Ni$_{2}$Rh$_{5}$Re in I4/mmm, tetragonal, at 16 GPa by GGA-PBEsol → magnetic moment 0.00 μB/atom
Ni$_{6}$Mn$_{3}$CrNb$_{2}$ in C2/m, monoclinic by PET-OMat-S (machine-learned potential) → lowest zone-center optical phonon frequency (negative if imaginary) 105.5 cm-1
C$_{16}$H$_{28}$CuN$_{2}$O$_{2}$ in C2/c, monoclinic, -2.25% biaxial strain in the (100) plane by PBEsol+DMFT → max. long-lived d moment (PM state) 0.813 μ_B, maximum short-time (τ = 0) d-shell moment 0.924 μ_B
Ni2AgCu5 in C2/m by EAM (force field) → average volume per atom 12.5 Å³ per atom
Al$_{2}$GaSb$_{3}$ in P3m1, trigonal, P3m1 order with 17% unlike pairs by PET-OMat-S (machine-learned potential) → E − E(P63mc ordering) -0.474 meV atom⁻¹
fcc Au, +0.75% biaxial strain in the (111) plane by GGA-PBEsol (remark: doubtful: two programs disagree under PBEsol) → R(589 nm) 65.92 %, n at 589 nm 1.034, k (589 nm) 2.828, n at 193 nm 1.620 [experiment: unstrained Au (Fm-3m): refractive index 0.23 (at 600 nm)]
C10H34N4Na2O22P4 in P-1 by rVV10 (remark: doubtful: the cell isn't fully relaxed) → conduction-band effective mass 4.70 m₀
HfIr5Al4 in P4/mmm, +2.25% uniaxial strain along [001], other dimensions held by r²SCAN → calculated energy gap 0.00 eV
Ga$_{4}$NiFe$_{2}$Y in R$\bar{3}$m, rhombohedral by r²SCAN → bulk modulus K 104 GPa
Sc4In3N7 in I4/mmm, I4/mmm order with 38% unlike pairs by GGA-PBEsol → formation energy -1.10 eV atom⁻¹
Mo$_{2}$Ti$_{2}$HfN$_{5}$ in R$\bar{3}$m, rhombohedral by HSE → density of electronic states g(E) within roughly 0.2 eV on either side of the Fermi level 0.386 states/eV per atom
cubic perovskite BaSiO$_{3}$ by GAM (remark: doubtful) → hole effective mass m$_{h}$* harmonically averaged over directions 0.994 m₀
BiSn$_{4}$Ga$_{2}$As in Aem2, orthorhombic by SG4 → calculated energy gap 0.00 eV
PtRh$_{3}$Mg$_{2}$ in R$\bar{3}$m, rhombohedral, at 2.5 GPa by r²SCAN → average volume per atom 15.9 Å³ per atom
WTi$_{2}$B$_{2}$ in P4/mbm, tetragonal by r²SCAN → average volume per atom 11.5 Å³ per atom
ordered Sn$_{0.4}$Ge$_{0.6}$Se in Immm, orthorhombic, +1.5% biaxial strain in the (001) plane by r²SCAN → calculated energy gap 0.00 eV [experiment: Sn0.4Ge0.6Se (Pnma): band gap 1.05 eV (nanostructure, diffuse reflectance)]